First-principles data

- LaZnAsO (P4/nmm, No. 129), external pressure of 4 GPa: PBEsol calculated band gap 0.35 eV [experiment: LaZnAsO (tetragonal ZrCuSiAs-type, P4/nmm) at ambient pressure: band gap 1.5 eV (quoted from earlier work)]